Compound & Symmetry & System & Method & Remark & Result & lab value \\
\hline
rhombohedral In$_2$GaAl$_2$P$_5$ & R3m, no. 160 & - & PBE & doubtful: it includes the strain energy of another functional's geometry & ΔE$_f$ -0.39 eV per atom & - \\
orthorhombic LaSO & Cmce, no. 64 & - & MACE-MPA-0 (machine-learned potential) & without LO-TO splitting & highest Γ-point phonon frequency 468 cm⁻¹ & highest zone-centre phonon = 498 cm⁻¹ (powder, Raman) \\
orthorhombic Ge & Cmcm, no. 63 & - & SevenNet-l3i5 (machine-learned potential) & - & bulk modulus B$_0$ 43 GPa & Ge (Fd-3m): bulk modulus = 76.8 GPa \\
monoclinic FeCo$_2$NiB$_2$ & Cm, no. 8 & ε$_{biax}$ = -1% in the (001) plane & PBE & - & density of states within about 0.2 eV of the Fermi energy 1.015 states/eV per atom; electron spin polarization in an energy window around E$_F$ -51.98 %; maximum atom-resolved spin moment 2.133 μB; strain energy 2.203 meV atom⁻¹; average in-plane stress (tensile positive) -3.709 GPa & - \\
CaSn & Cmcm & +2% uniaxial strain along [001] & PBE & - & density of states within about 0.2 eV of the Fermi energy 0.511 states/eV per atom; strain energy 2.002 meV atom⁻¹; tension-positive uniaxial stress 1.116 GPa & - \\
orthorhombic FeCoNi & Imm2, no. 44 & -1% strain applied along the [010] axis & PBEsol & - & density of states within about 0.2 eV of the Fermi energy 1.135 states/eV per atom; ⟨v$_F$⟩ 2.442 10⁵ m/s; electron spin polarization in an energy window around E$_F$ -67.75 %; maximum atom-resolved spin moment 2.516 μB; strain energy 0.514 meV atom⁻¹; tension-positive uniaxial stress -1.544 GPa & - \\
cubic WMn$_2$Al & Fm$\bar{3}$m, no. 225 & - & PW91 & - & total magnetic moment per atom 0.22 Bohr magnetons per atom & - \\
orthorhombic PtNiGe$_2$ & Pmc2$_1$, no. 26 & - & PBE & - & a-axis length 3.598 Å; unit cell dimension b 6.061 Å; c-axis length 5.611 Å; D$_{calc}$ 10.83 g/cm³; average distance from each atom to its closest neighbor 2.426 Å & - \\
orthorhombic ordered Ge$_{0.125}$Si$_{0.875}$ & Amm2, no. 38 & lattice fixed to that of SnSi$_7$ & PBEsol & - & wavenumber of the lowest-lying optical phonon at the Brillouin zone centre (negative if imaginary) 94.45 cm⁻¹ & - \\
TaNbFe4In2 & R-3m & +2.4% biaxial strain in the (0001) plane & revPBE & doubtful & density of states within about 0.2 eV of the Fermi energy 0.260 states/eV per atom & - \\
TiReSe$_4$ & - & freestanding sheet & MS2 & - & density of states within about 0.2 eV of the Fermi energy 0.336 states/eV per atom & - \\
TiP & P63/mmc & - & PBE & - & cell volume per atom 15.5 Å3/atom & - \\
orthorhombic W$_3$MoSe$_6$Te$_2$ & Pmm2, no. 25 & - & LDA & - & harmonic mean of the directional hole effective masses 0.983 m₀ & - \\
hexagonal YCrGe$_3$ & P6$_3$/mmc, no. 194 & - & PBEsol & - & density of states within about 0.2 eV of the Fermi energy 0.355 states/eV per atom; electron spin polarization in an energy window around E$_F$ -49.33 %; maximum atom-resolved spin moment 1.445 μB & - \\
cubic ordered AlSb$_{0.25}$As$_{0.75}$ & P$\bar{4}$3m, no. 215 & ε$_{biax}$ = +1.5% in the (001) plane & LDA+SOC & - & strain energy 3.333 meV atom⁻¹; average in-plane stress (tensile positive) 1.474 GPa & - \\
orthorhombic LaMnCo & Imma, no. 74 & - & PBE & - & a-axis length 5.381 Å; unit cell dimension b 5.428 Å; c-axis length 7.141 Å; D$_{calc}$ 8.049 g/cm³; average distance from each atom to its closest neighbor 2.726 Å & - \\
cubic VFe$_3$N & Pm$\bar{3}$m, no. 221 & - & revPBE & doubtful & density of states within about 0.2 eV of the Fermi energy 0.959 states/eV per atom; electron spin polarization in an energy window around E$_F$ -26.04 %; maximum atom-resolved spin moment 1.992 μB & - \\
SiO2 & P3121 & +3.6% biaxial strain in the (0001) plane, other dimensions held & rigid-ion Morse (force field) & - & strain energy 8.922 meV atom⁻¹; average in-plane stress (tensile positive) 2.897 GPa & - \\
Ge2SiN4 & R3m & +1.5% biaxial strain in the (0001) plane & PBE & - & strain component in the direction normal to (0001) -0.387 % & - \\
tetragonal B$_2$NAs & P$\bar{4}$m2, no. 115 & ε$_{biax}$ = +1% in the (110) plane & PBEsol & doubtful: differences from other cells or methods may come from unequal k-meshes, smearings or other settings & wavenumber of the lowest-lying optical phonon at the Brillouin zone centre (negative if imaginary) 299.6 cm⁻¹ & - \\
alpha-Zr & P63/mmc & +1% uniaxial strain along [11-20] & PET-OMat-S (machine-learned potential) & - & wavenumber of the lowest-lying optical phonon at the Brillouin zone centre (negative if imaginary) 57.77 cm⁻¹ & - \\
rhombohedral Sc$_2$Ga$_2$AlN$_5$ & R3m, no. 160 & lattice fixed to that of Sc$_2$In$_2$AlN$_5$ & r2SCAN+rVV10 & - & harmonic mean of the directional hole effective masses 0.677 m₀ & - \\
luzonite-type In$_{0.75}$Ga$_{0.25}$As & P$\bar{4}$3m, no. 215 & ε$_{biax}$ = +1.5% in the (001) plane & r2SCAN+D4 & doubtful: the gap is so narrow that the bands may be crossed or inverted & calculated minimum vertical band gap 0.063 eV & unstrained In0.75Ga0.25As (alloy, F-43m): band gap = 0.57 eV (12 K, band-to-band photoluminescence peak) \\
ZnSe & P63/mmc & - & PET-MAD-S 1.6 (machine-learned potential) & doubtful: it includes the strain energy of another functional's geometry & energy relative to zinc blende 339.9 meV atom⁻¹ & - \\